## B2 ruthenium aluminide (Pm-3m, no. 221)
GGA-PBE results
volume: 14 Å3/atom
experiment: volume 13.39 Å³/atom (diffraction)

## monoclinic HfW2TiO8 (P2/m, no. 10), biaxially strained by +2.4% in the (001) plane
PET-OMat-S (machine-learned potential) results
remark: doubtful: it relaxed to a cell whose proportions differ from the given one's by over 8%
volume: 12 Å3/atom